compound  symmetry  case  functional  remark  result  experiment
ZrCu₂Sn  P6₃/mmc  -  r²SCAN  -  a 4.297 angstrom; cell parameter along the c axis 8.438 angstrom; density ρ 8.298 g/cc; mean NN distance 2.591 angstrom  -
LiFeSn2O6  R3  spins up-up-down  DSH  -  largest atomic spin magnetic moment 4.392 μ_B  -
Mg₂VSb₃  Cmc2₁  with the lattice vectors of Mg₂PSb₃  HSE06  -  net magnetization 0.38 Bohr magnetons per atom  -
Sr₅PbSe₆  P-31m  -  PET-MAD-S 1.6 (machine-learned potential)  -  shear modulus (VRH average) 24.61 GPa; VRH-averaged elastic modulus E 62.36 GPa; elastic stiffness c11 69.89 GPa; elastic stiffness c12 33.11 GPa; elastic stiffness c13 25.59 GPa; elastic stiffness c33 95.25 GPa  -
Hf₂ZrSiS₈  P-42m  -  PBEsol  -  ΔH_f -1.23 eV per atom  -
Ba₃FeTa₂O₉  P-3m1  under biaxial strain of -3% in the (0001) plane  r²SCAN  -  net magnetization 0.27 Bohr magnetons per atom  -
NiMo₂Si₂  C2/m  -  OFR2  -  theoretical E_g 0.00 eV  -
K2NiF4-type barium orthostannate  -  +1% [110] uniaxial strain  PBEsol  -  average volume per atom 16.3 Å^3/atom  unstrained Ba2SnO4 (I4/mmm): volume 16.17 Å³/atom (diffraction)
Cu₆Pb  R-3m  -  MACE-MPA-0 (machine-learned potential)  -  average volume per atom 14.7 Å^3/atom  -
MnHfF₆  Fm-3m  UUDD spin arrangement  PBEsol  -  largest atomic spin magnetic moment 4.579 μ_B; E − E(FM start) -0.837 meV per Mn atom  -
Ta₄Os  I4/m  -  r²SCAN  -  average volume per atom 17.1 Å^3/atom  -
tungsten  Fd-3m  under biaxial strain of +1.5% in the (001) plane  LDA  -  average volume per atom 16.2 Å^3/atom  unstrained W (Im-3m): volume 15.85 Å³/atom (298 K, diffraction)
Ti₂SiBiTe₂  P-4m2  -  rVV10  -  ΔH_f -0.23 eV per atom  -
Cs₂InCrCl₆  Fm-3m  -  PET-OMat-S (machine-learned potential)  not the ground state  isotropic aggregate V_P 3.016 km s⁻¹; polycrystalline transverse sound velocity 1.598 km s⁻¹; θ_D^el 168.2 K  -
Ge4S2SeTe  R3m  -  r²SCAN  -  average volume per atom 23.4 Å^3/atom  -
PbSnCdSe₃  I4mm  -  PBEsol+SOC  -  density of states within about 0.2 eV of the Fermi energy 0.080 states/eV per atom  -